Within SevenNet-l3i5 (machine-learned potential), Mg4HfGeO8 (space group C2/m, No. 12) is found to have a ΔHf of -2.64 eV/atom.
Within PBEsol, YAu4Ga (space group Cmmm) is found to have a bulk modulus B of 132 GPa.
Rh5Ni (space group P4/mmm, No. 123) was studied in PBEsol+SOC, where its density of electronic states g(E) within roughly 0.2 eV on either side of the Fermi level equals 1.461 states/eV per atom.
BaPbTi2O6 (space group Amm2, No. 38) (uniaxial strain ∥ [010]: +2.4%) was studied in PBEsol, where its theoretical direct band gap equals 2.658 eV.
Within r2SCAN, V3InN (space group Pm-3m, No. 221) is found to have a D_calc of 7.239 g cm⁻³, an average nearest-neighbor distance of 2.173 Å, an a-axis length of 4.013 Å and a mean bond length between the V site and its 2 nearest neighbours of 2.006 Å.
In experiments on MnB2 (P6/mmm), a = 3.009, c = 3.039 Å and the density is 5.3 g/cm³. MnB2 (space group P6/mmm) was studied in PBEsol, where its a-axis length equals 2.987 Å, its c-axis lattice parameter equals 2.881 Å, its D_calc equals 5.710 g cm⁻³, its average nearest-neighbor distance equals 1.899 Å, its d_min(Mn–first shell) equals 2.247 Å and its longest center-to-vertex distance in the Mn coordination polyhedron equals 2.247 Å.
Within PBEsol, HfPd (space group P4/nmm, No. 129) is found to have a bulk modulus B of 148 GPa.
Within MACE-MPA-0 (machine-learned potential), DyNiAl2 (space group Cmcm, No. 63) is found to have a ΔHf of -0.64 eV/atom.
AuIF6 (space group Fm-3m, No. 225) was studied in r2SCAN, where its hole eff. mass (directional harmonic avg.) equals 0.496 m_0.
Within PBEsol, CoCu3Al6 (space group P3m1, No. 156) (uniaxial strain ∥ [1-100]: -0.5%) is found to have a theoretical energy gap of 0.00 eV.
Ru2Co3Pd2 (space group C2/m) was studied in MACE-MPA-0 (machine-learned potential), where its ΔHf equals 0.17 eV/atom.
Within r2SCAN, Ni9AlSn2 (space group P4/mmm, No. 123) is found to have a density of electronic states g(E) within roughly 0.4 eV on either side of the Fermi level of 0.851 states/eV per atom.
Within SevenNet-l3i5 (machine-learned potential), CrIr3 (space group P63/mmc, No. 194) (uniaxial strain ∥ [0001]: +1.5%) is found to have an atomic volume of 13.9 Å3/atom.
LaSi4C4 (space group P-6m2) was studied in r2SCAN, where its D_calc equals 2.997 g cm⁻³, its average nearest-neighbor distance equals 1.926 Å, its a-axis length equals 6.242 Å, its c-axis lattice parameter equals 4.914 Å and its mean bond length between the Si site and its 3 nearest neighbours equals 1.802 Å.
Zn2SeO (space group P-4m2, No. 115) was studied in HSE06, where its C33 equals 98.50 GPa, its C44 equals 39.24 GPa, its Poisson's ratio (Voigt–Reuss–Hill average) equals 0.335, its longitudinal sound velocity vl (polycrystalline) equals 4.939 km/s, its polycrystalline transverse sound velocity equals 2.459 km/s and its Debye temperature derived from elastic moduli equals 321.8 K.
Within HSE06, Pb2InNbO6 (space group Fm-3m, No. 225) is found to have a me* of 0.29 m_0.
Within PET-OMat-S (machine-learned potential), NbRu2Zn (space group Fm-3m, No. 225) is found to have a longitudinal sound velocity vl (polycrystalline) of 5.373 km/s, a polycrystalline transverse sound velocity of 2.527 km/s and a Debye temperature derived from elastic moduli of 344.2 K.
Within PBE0, TiSi2O6 (space group C2, No. 5) is found to have a theoretical direct band gap of 6.990 eV.
Within OFR2, ScInCS (space group P2/m, No. 10) (uniaxial strain ∥ [001]: +1%) is found to have a density of electronic states g(E) within roughly 0.2 eV on either side of the Fermi level of 0.147 states/eV per atom.
CsLiZnTe2 (space group I-4m2, No. 119) was studied in LDA (remark: without LO-TO splitting), where its highest phonon wavenumber at q = 0 (without LO–TO splitting) equals 364 1/cm.
Measurements on C5H14ClN3 (P21/c) at ambient pressure find a volume of 8.91 Å³/atom (120 K, diffraction). Within rVV10, C5H14ClN3 (space group P21/c, No. 14) (at 8 gigapascals) is found to have an atomic volume of 6.6 Å3/atom.
PbO2 (space group I41/amd, No. 141) ((100)-plane biaxial strain: +2%) was studied in MACE-MPA-0 (machine-learned potential), where its E_strain equals 6.004 meV/atom and its average in-plane normal stress (+ tensile, − compressive) equals 2.700 GPa.
Within mBEEF, CaFeGe2 (space group Cmcm, No. 63) is found to have a magnetization M of 0.00 μ_B/atom.
Within SCAN, La4Ge2SSe (space group Cmmm) (at 2 GPa) is found to have a density of electronic states g(E) within roughly 0.2 eV on either side of the Fermi level of 0.246 states/eV per atom.
Within HSE06, Pb3SnSeTe2S (space group Pmm2, No. 25) ((001)-plane biaxial strain: +0.8%) is found to have a longest center-to-vertex distance in the Se coordination polyhedron of 3.183 Å and a lattice strain perpendicular to the (001) planes of -0.690 %.
Within LDA, SnCl2 (space group Fm-3m) is found to have an energy difference ΔE with respect to the Pnma phase of 42.70 meV/atom.
PbSn4Te5 (space group I4/m, No. 87) was studied in PBEsol, where its ΔHf equals -0.31 eV/atom.
Al2GeTe (space group I-42d, No. 122) (at 4 gigapascals) was studied in SCAN0, where its atomic volume equals 24.8 Å3/atom.
YMnRuGe2 (space group I-4m2) was studied in r2SCAN+SOC, where its density of electronic states g(E) within roughly 0.2 eV on either side of the Fermi level equals 0.298 states/eV per atom, its largest atomic spin magnetic moment equals 3.232 Bohr magnetons and its maximum absolute site-resolved orbital moment m_orb equals 0.026 Bohr magnetons.
PtCoAl (space group P-62m, No. 189) was studied in PBEsol (remark: without LO-TO splitting), where its highest phonon wavenumber at q = 0 (without LO–TO splitting) equals 465 1/cm.
Within PBEsol, MnFePt6Ni (space group Fmm2) is found to have an a-axis length of 3.852 Å, a b of 11.24 Å, a c-axis lattice parameter of 11.60 Å, a D_calc of 17.71 g cm⁻³ and an average nearest-neighbor distance of 2.587 Å.
Lu3Ru2Al (space group P4/mmm, No. 123) was studied in PET-OMAD-S (machine-learned potential), where its bulk modulus B equals 102 GPa.